Simulation summary

Calculations on SnSi<sub>2</sub> [#139] with optB86b-vdW yield a formation energy per atom of 0.4 eV per atom. Calculations on potassium thioarsenate (K<sub>3</sub>AsS<sub>4</sub>) [#217] with HSE06 yield a volume of 29 Å³ per atom. With LDA, we obtain for zinc-blende indium antimonide [#216] (biaxial ε<sub>∥</sub> = -1.6%, (110) plane) a volume of 33 Å³ per atom. Measurements on unstrained InSb (F-43m) find a volume of 33.98 Å³/atom (diffraction). With PET-OMat-S (machine-learned potential), we obtain for stannite Cu2HgGeS4 [I-42m] (-2% biaxial strain in the (100) plane) a volume of 20 Å³ per atom. In the lab, unstrained Cu2HgGeS4 (I-42m) shows a volume of 19.84 Å³/atom (diffraction). With HSE06, we obtain for Ga<sub>4</sub>AlAsN<sub>6</sub> [#146] a calculated lowest direct bandgap of 2.464 eV and a hole effective mass m<sub>h</sub>* harmonically averaged over directions of 1.383 mₑ. With r2SCAN, we obtain for CrFe<sub>2</sub>Ni<sub>5</sub> [#139] (biaxial ε<sub>∥</sub> = -3%, (001) plane) (remark: doubtful: it relaxed to a cell whose proportions differ from the given one's by over 8%) a volume of 11 Å³ per atom. Calculations on La<sub>2</sub>YAg<sub>3</sub>O<sub>6</sub> [#12] with SevenNet-l3i5 (machine-learned potential) yield an isotropic shear modulus μ (Hill approximation) of 24.99 GPa, an E<sub>Hill</sub> of 69.09 GPa, a polycrystalline Poisson's ratio ν (Hill average) of 0.382, an aggregate compressional wave velocity V<sub>P</sub> of 4.768 km/s, a transverse wave speed c<sub>T</sub> in a polycrystalline solid of 2.083 km/s and an elastic Debye temperature θ<sub>D</sub> of 262.9 K. Calculations on TaNiAgAl [#216] with SCAN (remark: doubtful: it includes the strain energy of another functional's geometry) yield a formation energy per atom of 0.0 eV per atom. Calculations on ZrNbSi4C6 [Pmm2] with PBEsol yield an electronic DOS in a window of about ±0.4 eV centered on the Fermi energy of 0.186 states/eV per atom. With r2SCAN0, we obtain for MgHg<sub>7</sub>Te<sub>8</sub> [#121] (same cell size and shape as MgCd<sub>7</sub>Te<sub>8</sub>) a calculated band gap E<sub>g</sub> of 0.9 eV. With r2SCAN, we obtain for PbGeSi [#164] (biaxial ε<sub>∥</sub> = -1.2%, (0001) plane) a cell parameter a of 3.745 Å, a cell length c of 13.30 Å, a density ρ of 6.329 g/cm^3, a mean nearest-neighbour (NN) spacing of 2.502 Å, a distance from lead to the closest atom in its first coordination shell of 2.800 Å and a first-shell Pb bond distance (max.) of 2.800 Å. Calculations on C<sub>2</sub>H<sub>4</sub>N<sub>2</sub>O<sub>2</sub> [#14] with rVV10 yield a volume of 9 Å³ per atom. When C2H4N2O2 (P21/c) is measured, the volume is 9.30 Å³/atom (diffraction).